DFT results

Q: What does r²SCAN give for Bi$_{2}$Sn$_{2}$Te$_{5}$ in P$\bar{3}$m1?
A: The volume is 34.7 Å³/atom.

Q: What does r2SCAN+rVV10 give for Al$_{3}$BC$_{3}$ in P6$_{3}$/mmc?
A: The volume is 11.3 Å³/atom.

Task: estimate the r2SCAN+rVV10 result for monoclinic lutetium oxide fluoride.
Answer: volume 13.2 Å³/atom

Q: What does r2SCAN+rVV10 give for Er$_{2}$FeGe$_{4}$ in Amm2?
A: The volume is 18.9 Å³/atom.

Q: What does r²SCAN give for Ba$_{3}$FeO$_{9}$Ta$_{2}$ in P$\bar{3}$m1?
A: The volume is 13.8 Å³/atom.

Q: What does r2SCAN+rVV10 give for In$_{5}$Rh$_{3}$Y$_{2}$ in Cmc2$_{1}$?
A: The volume is 20.7 Å³/atom.

Q: What does r²SCAN give for CuBeGaSe3 in Cm?
A: The volume is 20.2 Å³/atom.

Q: What does HSE06 give for Nd$_{3}$O$_{7}$Ta in Cmcm?
A: The volume is 14.3 Å³/atom.
Experiment gives Nd3O7Ta (C2221) a volume of 14.38 Å³/atom (298 K, diffraction).

Task: estimate the r²SCAN result for Ir$_{2}$PY in I4$_{1}$/amd.
Answer: volume 17.2 Å³/atom

Task: estimate the r²SCAN result for Ga$_{2}$OTi$_{6}$ in Fm$\bar{3}$m.
Answer: volume 14.7 Å³/atom

Q: What does r²SCAN give for Ag$_{4}$Ga in P2$_{1}$/m?
A: The volume is 17.0 Å³/atom.

Task: estimate the r²SCAN result for AuNbNi$_{4}$ in F$\bar{4}$3m.
Answer: volume 12.5 Å³/atom